First-principles data

Formula  Symmetry  System  Theory  Calculated energy gap [eV]  experiment
C$_{4}$Cl$_{2}$F$_{6}$Te  C2/c  -  HSE06+D3(BJ)  4.2  -
PdAgZnTl  F-43m  -  HSE06  0.0  -
NbMo$_{4}$PtAl$_{2}$  Pm  -  HSEsol+SOC  0.0  -
B2 CsBr  -  -  HSE06  5.5  band gap 7.3 eV
C$_{6}$H$_{14}$Fe$_{2}$N$_{4}$O$_{4}$S$_{2}$  P$\bar{1}$  -  HISS  2.8  -
Cd$_{5}$Ir$_{6}$Al  Immm  -  HISS  0.0  -
Sr2FeMoO6  P4/mmm  P4/mmm order with 33% unlike pairs  HSE06  0.0  Sr2FeMoO6 (double perovskite, P4/mmm): band gap 0 eV (metallic, no gap)
Hg$_{2}$Cd$_{6}$S$_{7}$Se  P3m1  ε$_{biax}$ = -1% in the (11$\bar{2}$0) plane  HSE06  1.3  -
C$_{9}$H$_{6}$FeO$_{8}$  P$\bar{1}$  -  r²SCAN0  4.6  -
Co$_{3}$Ni$_{7}$  Amm2  +2% axial strain in the [100] direction  LDA  0.0  -
C$_{5}$H$_{13}$O$_{3}$P  P2$_{1}$/c  under 2 GPa pressure  r²SCANh  6.9  -
Cu$_{5}$Zn$_{4}$Sn  P4/mmm  -  HSE06  0.0  -
PtCu6  R-3  -  HISS  0.0  -
Cd3Zn3SeTe5  P2/m  at 1.5 GPa  HSE06  0.0  -
Al$_{3}$Ga$_{3}$N$_{3}$P$_{2}$As  P1  -  HSE06  0.5  -
Ti2AsPSe8  C2/m  -1.2% biaxial strain in the (001) plane  HSE06+D3(BJ)  0.0  -